Computed values

[PBE+D3(BJ)] InGa3TeSe3 [P3m1, #156], under biaxial strain of +1.5% in the (0001) plane: energy relative to the unstrained cell = 3.236 meV/atom, mean in-plane stress, positive in tension = 1.300 GPa
[PET-OMat-S (machine-learned potential)] ZnNiCd2F8 [Immm, #71]: lowest optical phonon at the zone centre (negative if imaginary) = 36.88 cm⁻¹
[PBEsol] Hf3MoN2 [Imm2, #44]: density of states within about 0.2 eV of the Fermi level = 0.513 states/eV per atom
[PET-OMat-S (machine-learned potential)] Fe6PtGa [P4/mmm, #123]: shear modulus (Hill average) = 47.09 GPa, Young's modulus (Hill average) = 126.6 GPa, elastic constant C11 = 167.1 GPa, elastic constant C12 = 113.4 GPa, elastic constant C13 = 126.9 GPa, elastic constant C33 = 153.1 GPa
[r²SCAN+D3(BJ)] α-Al: volume = 15.6 Å³/atom; vs measured: volume = 16.60 Å³/atom (diffraction)
[MACE-MPA-0 (machine-learned potential)] InAlSe3 [R3c, #161]: shear modulus (Hill average) = 21.22 GPa, Young's modulus (Hill average) = 57.09 GPa, elastic constant C11 = 99.11 GPa, elastic constant C12 = 55.87 GPa, elastic constant C13 = 37.50 GPa, elastic constant C33 = 95.02 GPa
[HSEsol] Mg2STe [P3m1, #156], under biaxial strain of +1% in the (0001) plane: theoretical smallest direct gap = 2.427 eV
[PBE] TaNbV2N4 [Pmm2] (remark: doubtful): density of states within about 0.2 eV of the Fermi level = 0.124 states/eV per atom
[LDA] Pb2TiTaO6 [P4/mmm, #123], +1.6% strain applied along the [110] axis: volume = 12.5 Å³/atom
[PBE] Si2GeO6 [C222, #21], +1.6% strain applied along the [100] axis: longest distance from Ge to its first shell of neighbours = 1.746 Å, mean transverse strain = -0.560 %
[PBEsol] HfZrGeTiO8 [I-4, #82]: lowest optical phonon at the zone centre (negative if imaginary) = 136.2 cm⁻¹, mean electronic relative permittivity = 5.429
[PBE] GaAlNAs [Pmm2], +1.5% biaxial strain in the (001) plane: longest distance from As to its first shell of neighbours = 2.416 Å, strain normal to the (001) plane = -1.815 %
[MACE-MPA-0 (machine-learned potential)] Ga2Al2N3P [Cm, #8], +2.4% strain applied along the [010] axis: energy relative to the unstrained cell = 3.756 meV/atom, uniaxial stress, positive in tension = 3.678 GPa
[PBEsol] Ga2PAs [P3m1, #156], under biaxial strain of +1.5% in the (0001) plane: strain normal to the (0001) plane = -0.546 %
[PBE+D3(BJ)] NbSbBr [P3m1, #156]: density of states within about 0.2 eV of the Fermi level = 0.656 states/eV per atom, mean Fermi velocity = 3.678 10⁵ m/s
[PBE] Zr6CoAl2 [P-62m] (remark: doubtful: the k-mesh, or the interpolation on it, may be too coarse): density of states within about 0.2 eV of the Fermi level = 1.148 states/eV per atom
[LDA] IrMn [P4/mmm, #123], under biaxial strain of -2.4% in the (001) plane: theoretical band gap = 0.00 eV
[PBE] Y4MgZnSe8 [F-43m], at 1 GPa: mean electron mass = 0.23 m_e
[PBEsol] CdHg2Te3 [C2, #5]: shortest distance from Cd to its first shell of neighbours = 2.800 Å, longest distance from Cd to its first shell of neighbours = 2.914 Å
[WC] defect chalcopyrite CdGa2S4 [I-4, #82]: volume = 22.4 Å³/atom; vs measured: volume = 22.37 Å³/atom (diffraction)
[PBE] ScVSi2 [Pmn2_1, #31], under biaxial strain of -2% in the (001) plane: energy relative to the unstrained cell = 11.22 meV/atom, mean in-plane stress, positive in tension = -5.909 GPa
[LDA] Ga2TeSe [R3m, #160]: theoretical smallest direct gap = 0.257 eV; vs measured: GaTe0.5Se0.5 (alloy, monoclinic, C2/m): band gap = 1.8 eV (nanostructure, photoluminescence)
[WC] Fe6Co5Ni [Cmmm, #65]: density of states within about 0.4 eV of the Fermi level = 0.940 states/eV per atom, spin polarisation near the Fermi level = -66.31 %, largest spin moment on one atom = 2.773 μB
[LAK] delta-TaN [Fm-3m, #225]: bulk modulus = 332 GPa; vs measured: TaN (phase not stated): bulk modulus = 288 GPa